Formula, Space group, System, Method, Remark, Result, observed
tetragonal TaMoN, "P4/nmm, #129", -, GGA-PBEsol, -, density of states within about 0.2 eV of the Fermi level 0.252 states/eV per atom; shear modulus (Hill average) 183.5 GPa; Young's modulus (Hill average) 464.1 GPa; elastic constant C11 598.4 GPa; elastic constant C12 228.5 GPa; elastic constant C13 187.3 GPa, -
Hf2Ge, I4/mcm, -, WC, -, density of states within about 0.2 eV of the Fermi level 0.392 states/eV per atom, -
orthorhombic Nb₂IrCu, "Pmm2, #25", lattice parameters set to Mo₂IrCu values, GGA-PBE, -, density of states within about 0.2 eV of the Fermi level 0.769 states/eV per atom; mean Fermi velocity 3.688 10⁵ m/s, -
tetragonal Al₂N, "I4₁/amd, #141", -, r2SCAN+D3(BJ)-ATM, -, "density of states within about 0.2 eV of the Fermi level 0.370 states/eV per atom; Drude plasma energy (mean over directions) 5.859 eV; Drude plasma energy (in the basal plane) 6.601 eV; Drude plasma energy (along c) 3.979 eV; resistivity times mean free path, ρλ (mean over directions) 9.754 10⁻¹⁶ Ω m²; resistivity times mean free path, ρλ (in the basal plane) 7.600 10⁻¹⁶ Ω m²", -
tetragonal Ti₂Cd, "I4/mmm, #139", -, GGA-PBE, -, "density of states within about 0.2 eV of the Fermi level 0.653 states/eV per atom; mean Fermi velocity 2.705 10⁵ m/s; Drude plasma energy (mean over directions) 3.133 eV; Drude plasma energy (in the basal plane) 3.225 eV; Drude plasma energy (along c) 2.941 eV; resistivity times mean free path, ρλ (mean over directions) 18.22 10⁻¹⁶ Ω m²", -
tetragonal NbRuSi₂, "I4̄m2, #119", -, GGA-PBEsol, -, density of states within about 0.2 eV of the Fermi level 0.791 states/eV per atom; mean Fermi velocity 3.751 10⁵ m/s, -
cubic CuAl, "Pm3̄m, #221", -, MS2, -, density of states within about 0.2 eV of the Fermi level 0.309 states/eV per atom; mean Fermi velocity 8.687 10⁵ m/s, -
beta-LiAl, Fd-3m, -1% uniaxial strain along [110], r²SCAN, -, "density of states within about 0.2 eV of the Fermi level 0.134 states/eV per atom; energy relative to the unstrained cell 0.469 meV/atom; uniaxial stress, positive in tension -1.017 GPa", -
trigonal RuMo, "P3̄m1, #164", -, WC, -, density of states within about 0.2 eV of the Fermi level 0.884 states/eV per atom; mean Fermi velocity 4.442 10⁵ m/s, -
rock-salt hafnium nitride, -, "biaxial ε∥ = -3.6%, (110) plane", GGA-PBEsol, -, "density of states within about 0.2 eV of the Fermi level 0.277 states/eV per atom; mean Fermi velocity 11.28 10⁵ m/s; Drude plasma energy (mean over directions) 9.466 eV; resistivity times mean free path, ρλ (mean over directions) 6.496 10⁻¹⁶ Ω m²; energy relative to the unstrained cell 53.72 meV/atom; mean in-plane stress, positive in tension -22.47 GPa", "HfN (Fm-3m): plasma energy 8.01 eV (film, 295 K, Drude-Lorentz fit to published optical spectra)"
L12 Zr₃Al, -, -, r²SCAN, -, "density of states within about 0.2 eV of the Fermi level 0.708 states/eV per atom; mean Fermi velocity 3.289 10⁵ m/s; Drude plasma energy (mean over directions) 3.752 eV; resistivity times mean free path, ρλ (mean over directions) 14.60 10⁻¹⁶ Ω m²", -
rhombohedral Ta₂Re₃, "R3̄m, #166", -, GGA-PBEsol, -, density of states within about 0.2 eV of the Fermi level 0.633 states/eV per atom; shear modulus (Hill average) 151.5 GPa; Young's modulus (Hill average) 391.6 GPa; elastic constant C11 523.7 GPa; elastic constant C12 232.5 GPa; elastic constant C13 200.1 GPa, -
TiNbCN, P4/mmm, -, GGA-PBE, -, density of states within about 0.2 eV of the Fermi level 0.377 states/eV per atom; mean Fermi velocity 7.310 10⁵ m/s, -
tetragonal CaRh₂Si₂, "I4/mmm, #139", -, GGA-PBEsol, -, density of states within about 0.2 eV of the Fermi level 0.315 states/eV per atom; shear modulus (Hill average) 82.39 GPa; Young's modulus (Hill average) 205.2 GPa; elastic constant C11 245.7 GPa; elastic constant C12 107.6 GPa; elastic constant C13 76.44 GPa, -
L11 PtCu, R-3m, at 20 GPa, GGA-PBE, doubtful, density of states within about 0.2 eV of the Fermi level 0.380 states/eV per atom, -
Hf3BPb, Pm-3m, -, LDA, -, density of states within about 0.2 eV of the Fermi level 0.532 states/eV per atom, -
V, Im-3m, +1.5% biaxial strain in the (110) plane, GGA-PBE, -, "density of states within about 0.2 eV of the Fermi level 1.810 states/eV per atom; mean Fermi velocity 3.829 10⁵ m/s; Drude plasma energy (mean over directions) 7.978 eV; resistivity times mean free path, ρλ (mean over directions) 3.544 10⁻¹⁶ Ω m²; energy relative to the unstrained cell 3.009 meV/atom; mean in-plane stress, positive in tension 2.244 GPa", "unstrained V (Im-3m): plasma energy 4.9 eV (295 K, Drude fit)"
hexagonal LaCu₂, "P6/mmm, #191", lattice parameters set to LaGa₂ values, GGA-PBEsol, -, density of states within about 0.2 eV of the Fermi level 0.725 states/eV per atom; mean Fermi velocity 4.434 10⁵ m/s; shear modulus (Hill average) 6.06 GPa; Young's modulus (Hill average) 17.33 GPa; elastic constant C11 64.70 GPa; elastic constant C12 58.66 GPa, -
hexagonal HfTaN₂, "P6̄m2, #187", -, LDA, -, density of states within about 0.2 eV of the Fermi level 0.306 states/eV per atom; mean Fermi velocity 5.177 10⁵ m/s, -
body-centered cubic potassium, -, -, PBE+D3(BJ), -, "density of states within about 0.2 eV of the Fermi level 0.726 states/eV per atom; mean Fermi velocity 8.380 10⁵ m/s; Drude plasma energy (mean over directions) 4.286 eV; resistivity times mean free path, ρλ (mean over directions) 21.27 10⁻¹⁶ Ω m²", plasma energy 3.9 eV
delta-titanium hydride, -, "biaxial ε∥ = -4.5%, (001) plane", r²SCAN, -, "density of states within about 0.2 eV of the Fermi level 0.237 states/eV per atom; mean Fermi velocity 3.283 10⁵ m/s; Drude plasma energy (mean over directions) 3.301 eV; Drude plasma energy (in the basal plane) 3.462 eV; Drude plasma energy (along c) 2.951 eV; resistivity times mean free path, ρλ (mean over directions) 18.41 10⁻¹⁶ Ω m²", -
rhombohedral AlNbC₂, "R3̄m, #166", -, r²SCAN, -, "density of states within about 0.2 eV of the Fermi level 0.152 states/eV per atom; mean Fermi velocity 7.268 10⁵ m/s; Drude plasma energy (mean over directions) 4.616 eV; Drude plasma energy (in the basal plane) 4.736 eV; Drude plasma energy (along c) 4.365 eV; resistivity times mean free path, ρλ (mean over directions) 17.80 10⁻¹⁶ Ω m²", -
tetragonal Ta₃HfC₄, "P4/mmm, #123", lattice parameters set to Ta₃TiC₄ values, GGA-PBE, -, density of states within about 0.2 eV of the Fermi level 0.301 states/eV per atom, -
gamma-TiCu, "P4/nmm, #129", -, GGA-PBE, -, density of states within about 0.2 eV of the Fermi level 0.626 states/eV per atom; mean Fermi velocity 3.753 10⁵ m/s, -